DFT results

GGA-PBEsol run on MgCdHgTe₃ (space group No. 156) finished: lowest optical phonon at the zone centre (negative if imaginary) = 20.87 cm⁻¹
PBE+D3(BJ) run on V2WMoS8 (space group Pmm2), -1.5% biaxial strain in the (010) plane finished: longest distance from Mo to its first shell of neighbours = 2.378 Å, strain normal to the (010) plane = 0.447 %
SevenNet-l3i5 (machine-learned potential) run on ordered CuIn₀.₅Al₀.₅Te₂ (space group No. 82) finished: lowest optical phonon at the zone centre (negative if imaginary) = 52.66 cm⁻¹
GGA-PBEsol run on ordered Sn₀.₂Si₀.₈C (space group No. 82) finished: lowest optical phonon at the zone centre (negative if imaginary) = 224.1 cm⁻¹
PET-OMAD-S (machine-learned potential) run on HfRuN2 (space group P-6m2) finished: volume = 10.6 Å³/atom
GGA-PBE run on Y3TlZnP4 (space group P-43m) finished: static dielectric constant = 12.2
RPBE run on ordered In₀.₅Al₀.₅N (space group No. 8), +3% uniaxial strain along [100] finished: volume = 13.6 Å³/atom
MACE-MPA-0 (machine-learned potential) run on MgAl2O4 spinel (space group Fd-3m) finished: volume = 9.7 Å³/atom; vs measured: volume 9.87 Å³/atom (diffraction)
GGA-PBEsol run on GeSi3O8 (space group C2/m), -2.4% biaxial strain in the (001) plane, other dimensions held (remark: without LO-TO splitting) finished: highest zone-center phonon frequency = 954 cm-1
SevenNet-l3i5 (machine-learned potential) run on Au₂AgIn (space group No. 187) finished: elastic constant C11 = 75.74 GPa, elastic constant C12 = 75.39 GPa, elastic constant C13 = 98.63 GPa, elastic constant C33 = 164.3 GPa, elastic constant C44 = 22.27 GPa
PBE0@PBE run on Sr₂LaRuO₆ (space group No. 148), +3% biaxial strain in the (11-20) plane finished: theoretical band gap = 3.05 eV
r²SCAN+rVV10 run on SrCuZnGe₂ (space group No. 119), +1.5% biaxial strain in the (001) plane, other dimensions held finished: density of states within about 0.2 eV of the Fermi level = 0.225 states/eV per atom
revPBE run on Ti₄NiP (space group No. 124), +1.5% biaxial strain in the (100) plane, other dimensions held finished: density of states within about 0.4 eV of the Fermi level = 1.064 states/eV per atom
GGA-PBE run on Pt₃Ge₂ (space group No. 63) finished: density of states within about 0.2 eV of the Fermi level = 0.395 states/eV per atom
GGA-PBE run on In₂BAl₂N₅ (space group No. 160) finished: theoretical smallest direct gap = 0.721 eV
GGA-PBEsol run on Ge3Si (space group R3m), +2.4% shear strain between [0001] and [11-20] finished: lowest optical phonon at the zone centre (negative if imaginary) = 64.39 cm⁻¹
GW (G0W0@PBE) run on Y₃AlN₄ (space group No. 156) finished: theoretical smallest direct gap = 2.930 eV
GGA-PBE run on Mn₂Pt₃C (space group No. 212) finished: net magnetic moment = 0.00 μB/atom
GGA-PBE run on Pb2TiSiO6 (space group P4/mmm) finished: hole mass (harmonic mean over directions) = 0.432 m_e
optB88-vdW run on ordered Sn₀.₂₅Si₀.₇₅ (space group No. 11) finished: density of states within about 0.4 eV of the Fermi level = 0.100 states/eV per atom
GGA-PBE run on MnCoPd₃Fe₃ (space group No. 115) finished: density = 9.185 g/cm³, mean distance to the nearest neighbour = 2.604 Å, lattice constant a = 3.752 Å, lattice constant c = 7.712 Å, mean distance from the Fe site to its 12 nearest neighbours = 2.659 Å
GGA-PBE run on SrPbTi₂O₆ (space group No. 44) finished: lattice constant a = 5.643 Å, lattice constant b = 7.831 Å, lattice constant c = 5.723 Å, density = 6.389 g/cm³, mean distance to the nearest neighbour = 2.013 Å, shortest distance from Pb to its first shell of neighbours = 2.502 Å
SevenNet-l3i5 (machine-learned potential) run on RbC₈ (rubidium graphite) (space group No. 191), -2% uniaxial strain along [0001] finished: volume = 13.8 Å³/atom
PBE+D3(BJ) run on HfSSe (space group No. 160), on the lattice of MoSSe finished: lowest optical phonon at the zone centre (negative if imaginary) = 77.72 cm⁻¹